Calculated properties

According to PBE, Nd3Ni2CuGa3 in P-62m has a mass per unit volume of 7.73 g/cm3, a formation energy with respect to competing phases of 21 meV/atom and a DOS at the Fermi level of 0.69 per eV per atom.

According to r2SCAN+rVV10, Sr(OH)2 in P63mc has a formation energy per atom of -1.9 eV/atom. Measurements on Sr(OH)2 (Pnma) find a formation enthalpy of -959 kJ/mol (298 K).

At the PBEsol level, trigonal HfNbGaC in No. 156 shows a mass per unit volume of 9.81 g/cm3 and a DOS at the Fermi level of 0.37 per eV per atom.

According to PBE, cubic Ce2C3 in No. 220 has a net magnetic moment μ of 0.0 μB per atom.

At the r2SCAN with spin-orbit coupling in second variation level, rhombohedral Bi2MnTe3I2 in No. 166 shows an orbital magnetic moment of the most magnetic atom (r2SCAN) of 0.015 μB.

According to r2SCAN+rVV10, trigonal EuMg2Bi2 in No. 164 has a calculated electronic band gap of 0.2 eV. When it is measured, the band gap is 0.3 eV (powder, thermal gap from Arrhenius fit of intrinsic resistivity).

According to r2SCAN, tetragonal Fe6ZnGa in No. 123 has a largest local moment of 2.72 μB, a saturation magnetization of 1.82 T, an unsigned degree of spin polarisation at EF of 60 % and an E(lowest non-FM order) − E(FM) of 138 meV per magnetic atom.

At the r2SCAN level, tetragonal CsRbMgFeF6 in No. 119 shows a mass per unit volume of 4.70 g/cm3, a formation energy with respect to competing phases of 43 meV/atom and an E_coh of 4.38 eV/atom.

At the HSE06 level, Ba2CdP2 in Cmc21 shows a calculated lowest direct bandgap of 1.40 eV.

According to PBE, orthorhombic LiEuSb in No. 62 has a mass per unit volume of 6.01 g/cm3, a formation energy with respect to competing phases of -82 meV/atom, an E_coh of 3.04 eV/atom and a DOS at the Fermi level of 0.30 per eV per atom.

At the r2SCAN+rVV10 level, PbFe2O4·H2O in Cm shows a formation energy per atom of -1.4 eV/atom.

According to r2SCAN+rVV10, rhombohedral Bi2MgSe4 in No. 166 has a volume per atom of 27 Å3/atom.